{"compound": "rhombohedral BaCa2Ag2Sn2", "space_group": "R-3m", "method": "PBEsol+SOC", "ω_p (E ∥ a) [eV]": 1.6, "Drude plasma energy ħω_p in the c direction [eV]": 1.6}
{"compound": "RhAuZn2", "space_group": "P4/mmm", "method": "DFT-r2SCAN", "ħΩ_p [eV]": 4.8, "Fermi-surface rms of the electron group velocity [×10⁶ m/s]": 0.86, "N(E_F) for both spins [per eV per atom]": 0.17, "electron–phonon coupling constant λ": 0.16, "transport electron-phonon coupling constant": 0.16, "energy below which phonons contribute 50% of the transport coupling constant λ_tr [meV]": 12}
{"compound": "tetragonal Ta3W", "space_group": "P4/mmm", "method": "PBEsol+SOC", "ħΩ_p [eV]": 8.1, "Fermi-surface rms of the electron group velocity [×10⁶ m/s]": 0.63, "N(E_F) for both spins [per eV per atom]": 1.07, "electron–phonon coupling constant λ": 0.64, "transport electron-phonon coupling constant": 0.61, "energy below which phonons contribute 50% of the transport coupling constant λ_tr [meV]": 15}
{"compound": "Heusler ScPd2Sn", "method": "DFT-r2SCAN", "ħΩ_p [eV]": 4.5, "Fermi-surface rms of the electron group velocity [×10⁶ m/s]": 0.57, "Allen–Dynes logarithmically averaged phonon energy [meV]": 7.6, "ħω̄_2 [meV]": 9.8, "λ⟨(ħω)²⟩ [meV²]": 72, "energy below which phonons contribute 50% of the EPC constant λ [meV]": 7.1}
{"compound": "tetragonal MnPt2", "space_group": "I41/amd", "method": "DFT-PBEsol", "spin-resolved plasma frequency ω_p (each spin) [eV]": 2.2, "Fermi-level DOS for each spin direction [per eV per atom]": 0.21, "electron-phonon coupling strength for carriers of either spin": 0.16, "electron–phonon transport coupling constant λ_tr for carriers of either spin": 0.16}
{"compound": "tetragonal TaRh2Zn", "space_group": "I4/mmm", "method": "DFT-r2SCAN", "ω_p (E ∥ a) [eV]": 2.5, "Drude plasma energy ħω_p in the c direction [eV]": 7.9}
{"compound": "tetragonal FeSb2O6", "space_group": "P42/mnm", "method": "DFT-PBEsol", "Drude plasma energy ħω_p in the majority-spin channel [eV]": 1.4, "density of states at the Fermi energy in the majority spin channel [per eV per atom]": 0.017, "majority-spin electron–phonon coupling constant λ": 0.09, "majority-spin transport electron-phonon coupling constant": 0.10, "Drude plasma energy ħω_p in the minority-spin channel [eV]": 1.1, "minority-spin density of states at the Fermi level [per eV per atom]": 0.22}
{"compound": "orthorhombic Dy3Cu4Ge4", "space_group": "Immm", "method": "DFT-r2SCAN", "ω_p (E ∥ a) [eV]": 3.9, "plasma frequency along the b axis [eV]": 3.1, "Drude plasma energy ħω_p in the c direction [eV]": 2.6}
{"compound": "LaMnGe", "space_group": "P4/nmm", "method": "DFT-PBEsol", "spin-resolved plasma frequency ω_p (each spin) [eV]": 1.1, "Fermi-level DOS for each spin direction [per eV per atom]": 0.22, "electron-phonon coupling strength for carriers of either spin": 0.24, "electron–phonon transport coupling constant λ_tr for carriers of either spin": 0.25}
{"compound": "MgPt5As", "space_group": "P4/mmm", "method": "PBEsol+SOC", "ω_p (E ∥ a) [eV]": 3.8, "Drude plasma energy ħω_p in the c direction [eV]": 3.6}
{"compound": "cubic thulium monobismuthide", "space_group": "Fm-3m", "method": "DFT-r2SCAN", "ħΩ_p [eV]": 2.2, "Fermi-surface rms of the electron group velocity [×10⁶ m/s]": 0.71, "N(E_F) for both spins [per eV per atom]": 0.11, "electron–phonon coupling constant λ": 0.10, "transport electron-phonon coupling constant": 0.11, "energy below which phonons contribute 50% of the transport coupling constant λ_tr [meV]": 14}
{"compound": "orthorhombic Ho2AlSi2", "space_group": "Immm", "method": "DFT-r2SCAN", "ħΩ_p [eV]": 4.1, "Fermi-surface rms of the electron group velocity [×10⁶ m/s]": 0.53, "N(E_F) for both spins [per eV per atom]": 0.45, "electron–phonon coupling constant λ": 0.38, "transport electron-phonon coupling constant": 0.38, "energy below which phonons contribute 50% of the transport coupling constant λ_tr [meV]": 23}
{"compound": "cubic Laves phase SrPt2", "method": "DFT-r2SCAN", "ħΩ_p [eV]": 4.5, "Fermi-surface rms of the electron group velocity [×10⁶ m/s]": 0.46, "N(E_F) for both spins [per eV per atom]": 0.72, "electron–phonon coupling constant λ": 0.54, "transport electron-phonon coupling constant": 0.50, "energy below which phonons contribute 50% of the transport coupling constant λ_tr [meV]": 10}
{"compound": "tetragonal Ta2Se", "space_group": "P4/nmm", "method": "DFT-r2SCAN", "ħΩ_p [eV]": 2.7, "Fermi-surface rms of the electron group velocity [×10⁶ m/s]": 0.27, "N(E_F) for both spins [per eV per atom]": 0.78, "electron–phonon coupling constant λ": 1.12, "transport electron-phonon coupling constant": 1.03, "energy below which phonons contribute 50% of the transport coupling constant λ_tr [meV]": 12, "lab value": "electron–phonon coupling constant = 0.61 (layered tetragonal, tP6, ceramic, by McMillan's formula, heat capacity with McMillan equation)"}
{"compound": "MoSi2-type Ti2Zn", "space_group": "I4/mmm", "method": "DFT-r2SCAN", "ω_p (E ∥ a) [eV]": 4.1, "Drude plasma energy ħω_p in the c direction [eV]": 3.5}
{"compound": "orthorhombic NiCu3", "space_group": "Pmmm", "method": "DFT-r2SCAN", "ħΩ_p [eV]": 6.1, "Fermi-surface rms of the electron group velocity [×10⁶ m/s]": 0.59, "N(E_F) for both spins [per eV per atom]": 0.45, "electron–phonon coupling constant λ": 0.10, "transport electron-phonon coupling constant": 0.10, "energy below which phonons contribute 50% of the transport coupling constant λ_tr [meV]": 22}